Calculated properties

With DFT-r2SCAN, we obtain for HfMoN2 [P-6m2] (-0.75% biaxial strain in the (10-10) plane) an electronic density of states near the Fermi level (within about 0.2 eV) of 0.355 states/eV per atom, a strain energy per atom of 1.701 meV atom⁻¹ and an average in-plane normal stress (+ tensile, − compressive) of -3.099 GPa.
With DFT-r2SCAN, we obtain for AgCuGa₂O₄ [P6̄m2, No. 187] a V/N of 11.5 Å^3/atom.
When unstrained MgSe (phase not stated) is measured, the refractive index is 2.42 (at 589 nm). Calculations on zinc-blende MgSe [F-43m] (+3.38% shear strain between [001] and [110]) with HSE06+BSE yield a RI at 589 nm (incl. excitons) of 2.462.
When unstrained Fe2MnSi (Fm-3m) is measured, the volume is 10.92 Å³/atom (diffraction). Calculations on Fe₂MnSi [Fm3̄m, No. 225] (+1.5% biaxial strain parallel to (001)) with DFT (LDA) yield a V/N of 10.3 Å^3/atom.
Calculations on ZnPtVLi [F4̄3m, No. 216] with DFT-r2SCAN (remark: doubtful: the gap is so narrow that the bands may be inverted) yield a hole effective mass (harmonic mean over directions) of 0.211 m_0.
With DFT-PBEsol, we obtain for Sn5S2SeTe2 [R-3m] a V/N of 27.0 Å^3/atom.
Calculations on Mg3Pb4S7 [R-3m] (at 3 GPa) with DFT-r2SCAN yield a V/N of 21.7 Å^3/atom.
Calculations on In₃Pd₄ [R3̄, No. 148] (uniaxial [11̄00] strain of +2.25%) with r²SCAN+D3(BJ)-ATM yield an electronic density of states near the Fermi level (within about 0.4 eV) of 0.350 states/eV per atom.
Calculations on ordered HgSe₀.₇₅S₀.₂₅ [Cc, No. 9] with DFT (LDA) yield a threshold energy for strong absorption (10 per micrometer) of 1.885 eV, an index of refraction at 589 nm of 4.032, a 589 nm extinction coefficient of 0.646, an index of refraction at 193 nm of 1.029 and a 193 nm extinction coefficient of 1.805.
Calculations on UFe2P2 [P4/nmm] (+1% biaxial strain in the (001) plane) with MS1 yield a magnetic moment per atom of 0.04 μ_B/atom.
With DFT (LDA), we obtain for Zn₄FeTi₅ [P4/mmm, No. 123] a Debye temperature from elastic constants of 331.2 K.
Calculations on NbAlPb₂O₆ [Fm3̄m, No. 225] (fixed Ba₂AlNbO₆ cell) with DSH yield a calculated Eg of 4.60 eV.
With PET-MAD-S 1.6 (machine-learned potential), we obtain for CdSnMg₂S₄ [C2/m, No. 12] (fixed Mg₂SnCdSe₄ cell) a GH of 22.67 GPa, an E_VRH of 56.67 GPa, an isotropic Poisson ratio (VRH) of 0.250, a polycrystalline longitudinal elastic wave velocity vl of 4.283 km/s, a polycrystalline shear wave velocity of 2.474 km/s and a Debye temperature from elastic constants of 288.1 K.
In the lab, NbLiO3 (R3c) shows a formation enthalpy of -1338 kJ/mol. Calculations on paraelectric NbLiO₃ with SevenNet-l3i5 (machine-learned potential) yield a formation energy of -2.45 eV atom⁻¹.
Experiment gives unstrained TiO2 (anatase, I41/amd) a hole mass of 0.8 m_e (298 K). Calculations on anatase (TiO₂) (+1.12% [001]/[100] shear strain) with optB88-vdW yield a hole effective mass (harmonic mean over directions) of 1.468 m_0, a strain energy per atom of 0.214 meV atom⁻¹ and a τ of 0.526 GPa.
With DFT-r2SCAN, we obtain for YAg₂AsO₄ [P2/m, No. 10] (fixed Na₂YAsO₄ cell) an electronic density of states near the Fermi level (within about 0.2 eV) of 0.025 states/eV per atom.